PBE+D3 gives cubic perovskite RbZnF3 (Pm-3m) (-1% biaxial strain in the (110) plane) a calculated band-gap energy of 3.67 eV. PBE+U gives GdCu₃S₃ (R-3) a volume of 18.1 Å³ per atom. GGA-PBE gives NbNiAl2 (I-4m2) (+1% uniaxial strain along [100]) a c lattice constant of 8.189 Å, a D_calc of 5.748 g/cm³, a mean nearest-neighbour distance of 2.693 Å, a smallest first-neighbour distance of nickel of 2.693 Å, a maximum distance from Ni to its first-shell neighbors of 2.822 Å and a ⟨ε_⊥⟩ of -0.443 %. PBE+U predicts that NaNbV₂O₈ (Pmmn) has a total magnetic moment per atom of 0.00 μB per atom. GGA-PBEsol predicts that CoCu (P-6m2) has an a of 2.460 Å, a c lattice constant of 4.170 Å, a D_calc of 9.310 g/cm³, a mean nearest-neighbour distance of 2.460 Å, a smallest first-neighbour distance of copper of 2.460 Å and a maximum distance from Cu to its first-shell neighbors of 2.523 Å. SevenNet-0 (machine-learned potential) predicts that Pt3PdSi4 (Pm) (+1.2% shear strain between [001] and [100]) has a strain energy of 0.378 meV/atom and a shear stress component of 0.638 GPa. PBE+D3(BJ) predicts that PtTe₂ (P-3m1) has a DOS within ~0.2 eV of E_F of 0.420 states/eV per atom. rev-vdW-DF2 gives Hf₂Si₃C₃Sn₂ (R3m) a formation energy per atom of 0.38 eV/atom. r²SCAN predicts that SrPb₃ (Pm-3m) (under biaxial strain of -3% in the (001) plane) has a D_calc of 9.670 g/cm³, a mean nearest-neighbour distance of 3.435 Å, a smallest first-neighbour distance of lead of 3.435 Å, a maximum distance from Pb to its first-shell neighbors of 3.543 Å and a (001) out-of-plane strain of 3.013 %. GGA-PBEsol gives NaCl-type CsI (under biaxial strain of -3% in the (001) plane) a D_calc of 4.080 g/cm³, a mean nearest-neighbour distance of 3.707 Å, a smallest first-neighbour distance of cesium of 3.707 Å, a maximum distance from Cs to its first-shell neighbors of 3.846 Å and a (001) out-of-plane strain of 0.638 %. Experiment gives unstrained CsI (Pm-3m) a density of 4.51 g/cm³ (298 K, unactivated). PET-OMat-S (machine-learned potential) predicts that wurtzite ZnO (P63mc) (remark: without LO-TO splitting) has a highest-frequency Γ mode without LO–TO splitting of 512 1/cm. In the lab, it shows a highest zone-centre phonon of 551.7 cm⁻¹ (single crystal, 10 K, inelastic neutron scattering). LDA gives ordered LiTa₀.₅Nb₀.₅O₃ (R3) (ordered R3 structure with 60% unlike-atom pairs) a relative energy vs. the R3 ordering with 70% heteroatomic pairs of 111.5 meV/atom. LDA predicts that Pb₂SnS₂Te (Immm) (under biaxial strain of -3% in the (001) plane) has a volume of 25.4 Å³ per atom. LAK gives ordered TaGe₀.₅Si₁.₅ (Amm2) a formation energy per atom of -0.20 eV/atom. revTPSS gives ordered Ta₀.₅Nb₀.₅S₁.₅Se₀.₅ (P3m1) (under biaxial strain of -0.8% in the (0001) plane) a calculated band-gap energy of 0.00 eV. PW91 gives WC-type CrC (P-6m2) (-3% biaxial strain in the (0001) plane) a DOS within ~0.2 eV of E_F of 0.288 states/eV per atom, a mean magnitude of the group velocity on the Fermi surface of 3.974 10⁵ m/s, a strain energy of 34.78 meV/atom and an average in-plane normal stress (+ tensile, − compressive) of -22.52 GPa. GGA-PBE predicts that SnSi₂O₆ (C2) (uniaxial strain ε = +0.5% along [100]) has a strain energy of -0.002 meV/atom and a uniaxial stress (+ tensile, − compressive) of 0.205 GPa. r²SCAN gives ordered Hf₀.₅Zr₀.₅WSi₂ (Pm) a DOS within ~0.4 eV of E_F of 0.458 states/eV per atom. HSE06@PBE predicts that ordered W₀.₂₅Mo₀.₇₅Te₂ (Pmm2) has a calculated lowest direct bandgap of 1.262 eV. LDA predicts that Sn₃S₄Se₂ (P-3m1) (remark: doubtful: it includes the strain energy of another functional's geometry) has a formation energy per atom of -0.43 eV/atom. GGA-PBEsol gives LiAgBi₂O₆ (R32) a D_calc of 8.048 g/cm³, a mean nearest-neighbour distance of 2.081 Å, an a of 5.604 Å, a c lattice constant of 14.31 Å and an average distance from the Bi site to its 6 nearest neighbors of 2.142 Å. SCAN predicts that Co3S4 (Fd-3m) (remark: doubtful: it includes the strain energy of another functional's geometry) has a formation energy per atom of -0.52 eV/atom. When it is measured, the formation enthalpy is -359.2 kJ/mol (298 K). r²SCAN gives ZrNb₂N₃ (Immm) (under biaxial strain of +2% in the (001) plane) a volume of 11.5 Å³ per atom. GGA-PBE predicts that NbV₃Ni₂B (Fd-3m) has a formation energy per atom of -0.13 eV/atom.